At the WC level, the (0001) facet of intermetallic Pt$_{2}$Rh [No. 164] (20.4 Å film) shows a work function Φ of 5.60 eV.
At the PBE level, the (100) facet of B27 TiSi (6.5 Å film) (remark: doubtful) shows a work function Φ of 2.97 eV.
According to PBE, the (001) surface of bct Sn [I4/mmm] (10.5 Å film) has a work function Φ of 4.04 eV. Measurements on Sn (I41/amd) find a work function of 4.5 eV.
At the LDA level, the (001) facet of intermetallic Ni$_{3}$Al$_{4}$ [No. 12] (13.6 Å film) shows a work function Φ of 4.35 eV.
At the LDA level, a sheet of NiClI [R3m] (3 layers) (remark: doubtful) shows a work function Φ of 4.83 eV.
At the PW91 level, the (010) facet of iridium platinum silicide IrPtSi$_{2}$ [No. 11] (3.6 Å film) shows a work function Φ of 4.76 eV.
At the AM05 level, the (010) surface of TaNb [Cmme] (9.4 Å film) shows a work function Φ of 4.30 eV.
According to WC, the (11$\bar{2}$0) facet of NiAs-type CrTe (4.1 Å film) has a work function Φ of 4.36 eV.
According to PBE, the (11$\bar{2}$0) facet of intermetallic PtZnSn$_{2}$ [No. 164] (8.8 Å film) has a work function Φ of 4.39 eV.
At the PBEsol level, the (110) facet of intermetallic BaSrCa$_{8}$ [No. 83] (12.4 Å film) shows a work function Φ of 2.75 eV.
According to r²SCAN, the (11$\bar{2}$0) facet of intermetallic CoCuSn$_{2}$ [No. 164] (4.0 Å film) has a work function Φ of 4.62 eV.
According to revPBE, the (100) surface of IrCo2 [Immm] (6.4 Å film) (remark: doubtful) has a work function Φ of 4.47 eV.
According to PBEsol, a (111) surface slab of intermetallic Ni$_{3}$Ga (about 8 Å thick, with Si for the outermost Ga) has a work function Φ of 4.95 eV.
According to PBEsol, the (11$\bar{2}$0) facet of calcium nitride Ca$_{2}$N [No. 166] (5.3 Å film) has a work function Φ of 2.43 eV. Experimentally, Ca2N (R-3m) has a work function of 3.5 eV (photoemission).
According to r²SCAN, a (111) surface slab of iridium phosphide Ir$_{2}$P (about 10 Å thick) has a work function Φ of 5.00 eV.
At the rev-vdW-DF2 level, the (100) facet of Si$_{5}$C$_{2}$Ge$_{3}$ [No. 119] (5.4 Å film) shows a work function Φ of 5.17 eV.
According to PBE, the (11$\bar{2}$0) facet of europium aluminum silicide EuAl$_{2}$Si$_{2}$ [No. 164] (6.3 Å film) has a work function Φ of 3.90 eV.
At the PBE level, the (001) facet of rock-salt HfN (11.3 Å film) shows a work function Φ of 2.30 eV. Experiment gives HfN (Fm-3m) a work function of 3.7 eV.
At the PBEsol level, the (100) facet of nickel gallium arsenide Ni$_{2}$GaAs [No. 31] (6.9 Å film) shows a work function Φ of 4.74 eV.
At the LDA level, the (0001) facet of intermetallic Ag$_{2}$In$_{3}$ [No. 164] (11.7 Å film) shows a work function Φ of 4.32 eV.
At the r²SCAN level, the (11$\bar{2}$0) facet of Ge$_{2}$Si$_{3}$C$_{3}$Sn$_{2}$ [No. 160] (5.4 Å film) shows a work function Φ of 4.89 eV.
At the PBE level, the (110) facet of L10 PtNi [No. 123] (3.8 Å film) shows a work function Φ of 5.12 eV.
At the PBE level, the (10$\bar{1}$0) facet of epsilon-TaN [No. 189] (16.6 Å film) shows a work function Φ of 4.39 eV. In experiments on TaN (phase not stated), the work function is 4.3 eV (film, approximate, gate metal).
According to PBE, a (010) film of NiSi (about 8 Å thick, with Pd for the outermost Ni) has a work function Φ of 4.82 eV.
According to LDA, the (11-20) surface of Sc2Al [P63/mmc] (4.9 Å film) has a work function Φ of 3.51 eV.
According to RPBE, the (0001) facet of intermetallic Li$_{2}$MgPb [No. 194] (8.6 Å film) (remark: doubtful: the k-mesh, or the interpolation on it, may be too coarse) has a work function Φ of 2.89 eV.
According to r²SCAN, the (0001) surface of C40 TaSi2 [P6422] (8.8 Å film) has a work function Φ of 4.20 eV. Experiment gives TaSi2 (P6222) a work function of 4.71 eV (298 K).
At the WC level, the (111) facet of fluorite-type CoSi$_{2}$ (9.2 Å film) shows a work function Φ of 5.12 eV. In the lab, CoSi2 (Fm-3m) shows a work function of 4.55 eV (polycrystal).
According to PBE, the (001) facet of α-MoSi$_{2}$ (3.9 Å film) has a work function Φ of 4.39 eV. Measurements on MoSi2 (I4/mmm) find a work function of 4.73 eV.
At the PBEsol level, the (001) facet of rock-salt AlAs (13.1 Å film) shows a work function Φ of 4.73 eV.
According to BLYP, a (001) surface slab of Pb (about 7 Å thick, with Bi for the outermost Pb) has a work function Φ of 4.11 eV.
According to PBEsol, the (010) surface of Ta3B4 [Immm] (4.9 Å film) has a work function Φ of 4.61 eV.